Computed values

Within HSE, La2Be2O5 [C2/c, No. 15] is found to have a calculated energy band gap of 5.67 eV.
beta-Ga2O3 [C2/m, No. 12] was studied in DD-RSH-CAM with spin-orbit coupling, where its calculated energy band gap equals 5.66 eV. As measured, it has a band gap of 5.0 eV (β).
Within DD-r2SCANH with spin-orbit coupling, ScInS3 [Cmc21, No. 36] is found to have a calculated energy band gap of 3.03 eV.
Zn2Ge3O8 [P4332, No. 212] was studied in HSE, where its calculated energy band gap equals 4.58 eV.
Within HSE, ordered GaSe0.5S0.5 [P3m1, No. 156] is found to have a calculated energy band gap of 1.54 eV.
Within HSE, Ag2HgGeS4 [Pc, No. 7] is found to have a calculated energy band gap of 1.54 eV.
Within HSE, LaCu3S3 [R-3] is found to have a calculated energy band gap of 2.01 eV.
NaGaP [P-3m1, No. 164] was studied in HSE, where its calculated energy band gap equals 0.00 eV.
Within r²SCAN, PbNb5Se8 [C2/m, No. 12] is found to have a calculated energy band gap of 0.00 eV.
Within r2SCAN+rVV10, Sc3Te2S2 [C2/m, No. 12] is found to have a calculated energy band gap of 0.00 eV.
Pr2Cu2Sn3 [Cmcm, No. 63] was studied in r²SCAN (remark: 4f levels left out), where its calculated energy band gap equals 0.00 eV.
Within r2SCAN+rVV10, ordered Mg0.5Hg0.5Te0.5Se0.5 [R3m, No. 160] is found to have a calculated energy band gap of 0.67 eV.
Within DD-r2SCANH with spin-orbit coupling, HgZn2Te3 [Cc] is found to have a calculated energy band gap of 1.26 eV.
Within r²SCAN, SrTi2O5 [C2, No. 5] is found to have a calculated energy band gap of 2.45 eV.
AcHgIn [C2/m, No. 12] was studied in r²SCAN, where its calculated energy band gap equals 0.00 eV.
Within G0W0 with spin-orbit coupling, Ca2SnSe4 [Cmmm, No. 65] is found to have a calculated energy band gap of 1.63 eV.
Within an optimally tuned hybrid with spin-orbit coupling, Rb2AlH2F3 [Cmmm, No. 65] is found to have a calculated energy band gap of 8.58 eV.
Within TASK, Mg3CdTe4 [P-4m2] is found to have a calculated energy band gap of 3.53 eV. When Mg3CdTe4 (alloy, F-43m) is measured, the band gap is 2.8 eV (film).
Within HSE, alpha-Nd2S3 (remark: 4f levels left out) is found to have a calculated energy band gap of 1.32 eV. Experimentally, Nd2S3 (phase not stated) has a band gap of 2.7 eV.
Within HSE, K2MnCr2S6 [Cm] is found to have a calculated energy band gap of 1.27 eV.
Bi2MnScO6 [C2/c, No. 15] was studied in HSE, where its calculated energy band gap equals 3.38 eV.
Within HSE, BaGeO3 [I41/a, No. 88] is found to have a calculated energy band gap of 3.41 eV.
Within HSE, Li2ZrTeO6 [R3, No. 146] is found to have a calculated energy band gap of 4.99 eV. In the lab, it shows a band gap of 4.08 eV.
TlBi2O6 [P42/mnm, No. 136] was studied in HSE, where its calculated energy band gap equals 0.00 eV.
Li3YMg4 [P4/mmm] was studied in r²SCAN, where its calculated energy band gap equals 0.00 eV.
Within HSE, ZnPo [F-43m, No. 216] (remark: without spin-orbit coupling) is found to have a calculated energy band gap of 0.42 eV.
Within HSE, AgCd2InS4 [Cm, No. 8] is found to have a calculated energy band gap of 1.23 eV.
Within HSE, alpha-Sr2V2O7 is found to have a calculated energy band gap of 5.05 eV. In experiments on Sr2V2O7 (P-1), the band gap is 2.97 eV (powder, UV-visible absorption edge).
CaZn2N2 [P-3m1, No. 164] was studied in G0W0 with spin-orbit coupling, where its calculated energy band gap equals 1.97 eV. In the lab, CaZn2N2 (P-3m1) shows a band gap of 1.92 eV (trigonal, isostructural to CaMg2N2, ceramic, 300 K, photoluminescence).
Mg2CdSe3 [Cc, No. 9] was studied in an optimally tuned hybrid with spin-orbit coupling, where its calculated energy band gap equals 3.65 eV.
Within HSE, YMoN2 [P-1, No. 2] is found to have a calculated energy band gap of 0.95 eV.
Within r2SCANh, Ba(BrO3)2 [Fdd2, No. 43] is found to have a calculated energy band gap of 6.00 eV.